1. hexagonal BaSrGa2Ge2 (P63/mmc, no. 194): r²SCAN resistivity ρ at 300 K 130.0 μΩ cm
2. B2 FeRh: PBEsol resistivity ρ at 300 K 3.4 μΩ cm
3. orthorhombic YCoC2 (Amm2, no. 38): r²SCAN resistivity ρ at 300 K 58.0 μΩ cm
4. low-temperature phase MnBi (P63/mmc, no. 194): PBEsol resistivity ρ at 300 K 15.0 μΩ cm [observed: resistivity 55 μΩ cm (low-temperature phase, NiAs type, single crystal, 298 K)]
5. tetragonal HfSiSe (P4/nmm, no. 129): PBEsol + SOC resistivity ρ at 300 K 24.0 μΩ cm
6. hexagonal Hf2Se (P63/mmc, no. 194): PBEsol + SOC resistivity ρ at 300 K 57.0 μΩ cm
7. hexagonal Au2InGa2 (P63/mmc, no. 194): r²SCAN resistivity ρ at 300 K 12.0 μΩ cm
8. tetragonal LaPtAgAl2 (P4/nmm, no. 129): PBEsol + SOC resistivity ρ at 300 K 40.0 μΩ cm
9. Sr2NiCuSb2 (P-6m2): PBEsol + SOC resistivity ρ at 300 K 25.0 μΩ cm
10. hexagonal Sc3Ir2PdSn3 (P-62m, no. 189): r²SCAN resistivity ρ at 300 K 47.0 μΩ cm
11. orthorhombic Ca2NiPt2 (Immm, no. 71): PBEsol + SOC resistivity ρ at 300 K 15.0 μΩ cm
12. hexagonal CaNi2Si (P63/mmc, no. 194): r²SCAN resistivity ρ at 300 K 12.0 μΩ cm
13. hexagonal NbP (P-6m2, no. 187): r²SCAN resistivity ρ at 300 K 23.0 μΩ cm [observed: NbP (I41md): resistivity 73 μΩ cm (300 K)]
14. ScRhSb (F-43m): PBEsol + SOC resistivity ρ at 300 K 29.0 μΩ cm
15. rhombohedral Li5Tl2 (R-3m, no. 166): r²SCAN resistivity ρ at 300 K 20.0 μΩ cm
16. orthorhombic Ti2GeSi (Amm2, no. 38): r²SCAN resistivity ρ at 300 K 26.0 μΩ cm